First-principles data

Crystal; Symmetry; System; lab value; Method; Remark; Calculated band gap [eV]
S4SnZr; P-3m1; -; -; r2SCAN; -; 1.06
wurtzite AlAs; P63mc; -; AlAs (F-43m): band gap = 2.2 eV (0 K); GW (G0W0@LDA); -; 2.19
GeO4Si; F-43m; lattice parameters set to SnSiO4 values; -; LDA; -; 1.45
GeO4Zr; R-3m; under +1.2% shear between [1-100] and [0001]; -; PBEsol; -; 4.60
defect chalcopyrite Ga2HgS4; -; under biaxial strain of +1.5% in the (001) plane; unstrained Ga2HgS4 (I-4): band gap = 2.84 eV (300 K, same data interpreted as direct gap, unpolarized, optical measurements); GW (G0W0@PBEsol); -; 2.61
GaN2Y; R-3m; lattice parameters set to ScGaN2 values; -; optB88-vdW; -; 1.34
As2In3P; P63mc; -; As2In3P (alloy, F-43m): band gap = 0.7 eV (0 K, transmission edge and photoluminescence); PBE; -; 0.00
GeSi; R-3m; -; Si0.5Ge0.5 (alloy, amorphous): optical gap = 1.45 eV (film, hydrogenated a-Si,Ge:H, about 50 at.% Ge, glow discharge, Tauc plot); LDA; -; 0.41
GeHfO6Si; P2; -; -; HSE06@PBE; -; 6.01
BaCs2I6Pb; P4/mmm; -; -; HSE06@PBE; -; 2.56
O8SiSn3; R-3; lattice parameters set to Sn3GeO8 values; -; PW91; -; 0.59
VSiCSn; Pmm2; -; -; LDA; "not the ground state; doubtful"; 0.00